Computed values

triclinic CsHg (P-1, triclinic)
functional: r2SCAN+rVV10
bulk modulus B_0: 9 GPa

monoclinic K2Mg2ZnO4 (C2/c, monoclinic)
functional: HSE06 hybrid DFT
theoretical minimum direct band gap: 4.10 eV

monoclinic ZnNiSi2O6 (C2/c, monoclinic), neutral oxygen vacancy
functional: r2SCAN+U
ΔM_tot per vacancy: 0.00 Bohr magnetons

rhombohedral Ag3SnTe3 (R-3, rhombohedral), (2-1-16) face
functional: r2SCAN meta-GGA
specific surface energy: 0.3 J/m^2

monoclinic SrCaI4 (P2/m, monoclinic)
functional: r2SCAN+rVV10
shear modulus: 7 GPa
modulus of elasticity in tension: 18 GPa

monoclinic BiSb2Se2 (C2/m, monoclinic), spin polarization neglected
functional: r2SCAN+D4
ρ_calc: 6.74 g/cm³
D(E_F): 0.008 per eV per atom

Mg8Cd4Zn3SnS16 (I-4m2)
functional: r2SCANh
theoretical E_g: 1.7 eV

orthorhombic BaLaAlO4 (P212121, orthorhombic)
functional: r2SCAN meta-GGA
E_form: -3.4 eV/atom

tetragonal K2GeBr4Cl2 (I4/mmm, tetragonal)
functional: r2SCAN+rVV10
V/N: 28 A^3/atom

tetragonal CaGeN2 (I-42d, tetragonal)
functional: r2SCAN+rVV10
shear modulus: 55 GPa
modulus of elasticity in tension: 145 GPa

hexagonal Ba3AlN3 (P63/m, hexagonal), neutral nitrogen vacancy
functional: r2SCAN meta-GGA
remark: unsure
ΔM_tot per vacancy: 0.00 Bohr magnetons

tetragonal YMn4Al8 (I4/mmm, tetragonal)
functional: r2SCAN meta-GGA
elongation of the Wulff shape: 1
Wulff shape flatness: 1.01
dominant facet family's share of the equilibrium crystal shape (ECS) area: 25 %
weighted surface energy γ̄ (Wulff shape): 1.618 J/m^2
E_form (5 nm NP): -0.175 eV/atom
sphericity of the Wulff shape: 0.97

tetragonal Mg2SnSiP4 (I-4, tetragonal), (100) face
functional: r2SCAN+rVV10
specific surface energy: 1.2 J/m^2

M-NdTaO4
functional: r2SCAN meta-GGA
V/N: 13 A^3/atom
experimental value: volume = 13.12 Å³/atom (diffraction)

trigonal HfZr2N3 (P-3m1, trigonal)
functional: r2SCAN meta-GGA
theoretical E_g: 0.0 eV

rhombohedral Y2AgS (R-3m, rhombohedral)
functional: r2SCAN meta-GGA
ρ_calc: 5.55 g/cm³
ΔE vs. competing phases: 90 meV atom⁻¹
cohesive energy E_c: 4.72 eV/atom
D(E_F): 0.61 per eV per atom